DFT results

r2SCAN gives In2MoO6 (P321) an average volume per atom of 12 Å³ per atom.

r2SCAN+rVV10 gives monoclinic Cs$_{2}$PtTe$_{3}$ (#11) an average volume per atom of 40 Å³ per atom.

r2SCAN gives monoclinic CuTi$_{27}$N$_{21}$ (#8) an average volume per atom of 11 Å³ per atom.

r2SCAN+rVV10 gives MoSi2-type OsAl$_{2}$ an average volume per atom of 14 Å³ per atom.

r2SCAN+rVV10 predicts that HfSn2O6 (Pbcn) has an average volume per atom of 12 Å³ per atom.

r2SCAN+rVV10 predicts that orthorhombic Ba$_{6}$PtBi$_{2}$ (#71) has an average volume per atom of 41 Å³ per atom.

r2SCAN predicts that cubic Ba$_{26}$LaO$_{27}$ (#225) has an average volume per atom of 21 Å³ per atom.

r2SCAN predicts that β-quartz SiO$_{2}$ has an average volume per atom of 14 Å³ per atom. In experiments on it, the volume is 13.23 Å³/atom (diffraction).

r2SCAN+U gives Al3VO6 (Pna21) an average volume per atom of 9 Å³ per atom.

HSE06 predicts that monoclinic BiScO$_{4}$ (#13) has an average volume per atom of 12 Å³ per atom.

r2SCAN+rVV10 predicts that Sc3Hf4Ge6Te (Pmmn) has an average volume per atom of 19 Å³ per atom.

r2SCAN predicts that tetragonal La$_{2}$NF (#141) has an average volume per atom of 18 Å³ per atom.

r2SCAN predicts that rhombohedral Na$_{3}$Sc$_{8}$Zr$_{3}$S$_{16}$ (#160) has an average volume per atom of 20 Å³ per atom.

r2SCAN+D4 gives monoclinic Y$_{2}$Te$_{3}$ (#12) an average volume per atom of 35 Å³ per atom.

r2SCAN+rVV10 gives tetragonal Au$_{6}$PbSn (#129) an average volume per atom of 20 Å³ per atom.

r2SCAN gives Ni11Ru11Al20Te2 (P-4m2) an average volume per atom of 14 Å³ per atom.